omega-hafnium metal
functional: DFT (r2SCAN)
modulus of elasticity in shear: 69 GPa
modulus of elasticity: 171 GPa
measured: Hf (P63/mmc): shear modulus = 55.8 GPa (single crystal, Hill average of measured single-crystal constants); Hf (hexagonal, P63/mmc): Young's modulus = 138 GPa (298 K)

triclinic Li₆Ca₃MgP₂N₈ [P1]
functional: DD-RSH-CAM
calculated electronic band gap: 5.06 eV

orthorhombic barium metasilicate (BaSiO₃) [P2₁2₁2₁]
functional: DFT (r2SCAN)
density ρ: 4.41 g/cm³
energy above the convex hull of competing phases: 15 meV per atom
E_coh: 6.27 eV atom⁻¹
measured: density = 4.399 g/cm³ (orthorhombic, 298 K)

monoclinic Rb₂SrHfO₄ [P2/c]
functional: an estimate of Ce³⁺'s light (r2SCAN+U ΔSCF and a learned potential's force constants, scaled to measurement)
estimated Ce³⁺ 5d→4f emission energy: 2.05 eV

rhombohedral Hf₂In₂C [R3̄m]
functional: DFT (r2SCAN)
density ρ: 10.23 g/cm³
energy above the convex hull of competing phases: 34 meV per atom
E_coh: 5.65 eV atom⁻¹
D(E_F): 0.33 per eV per atom

cubic YPd₆Sn [Fm3̄m]
functional: r2SCAN, for its lowest face
surface formation energy per unit area: 1.32 J m-2
workfunction ϕ: 4.34 eV

tetragonal NdCoSiF [P4/nmm], face: (0 0 1)
functional: a learned potential, on slabs that it relaxed and DFT didn't
area-weighted surface energy of the Wulff shape (MLIP-relaxed slabs, no DFT relaxation): 1.45 J m-2
fractional contribution of the dominant facet family to the Wulff surface area, using MLFF-relaxed rather than DFT-relaxed slabs: 28 %
equilibrium morphology flatness from MLFF-optimised slabs without DFT re-optimisation: 1.42
equilibrium crystal shape (ECS) elongation from MLFF-relaxed slabs without DFT relaxation: 1
sphericity Ψ of the Wulff construction from slabs optimized with a machine-learned interatomic potential and not with DFT: 0.93
proportion of the equilibrium habit covered by {001} faces, based on MLP-relaxed slabs without DFT re-relaxation: 24 %

Ca4Bi9CdSbO30 [P3], (0001) surface
functional: HSE06, as a correction to r2SCAN+rVV10
IP (HSE06): 8.90 eV
E_vac − E_CBM (HSE06, most stable face): 6.44 eV

Cs2SnSe3 [Pnma]
functional: DFT (r2SCAN)
volume: 38.9 Å3/atom
measured: Cs2SnSe3 (C2/m): volume = 41.20 Å³/atom (diffraction)

cubic Ac₃BiO [Pm3̄m]
functional: r2SCAN+rVV10
density ρ: 10.25 g/cm³
energy above the convex hull of competing phases: 281 meV per atom
E_coh: 4.85 eV atom⁻¹
D(E_F): 1.13 per eV per atom

Rb8Na3InAl4F24 [Pm-3m]
functional: derived from HSE06, and from the study of self-trapping (r2SCAN, with the carrier's self-interaction removed), with any spin-orbit correction
calculated E_g (incl. any SOC shift) − STH level depth: 1.84 eV

orthorhombic Rb₂HfO₃ [Cmcm]
functional: derived from HSE06, and from the study of self-trapping (r2SCAN, with the carrier's self-interaction removed), with any spin-orbit correction
calculated E_g (incl. any SOC shift) − STH level depth: 2.69 eV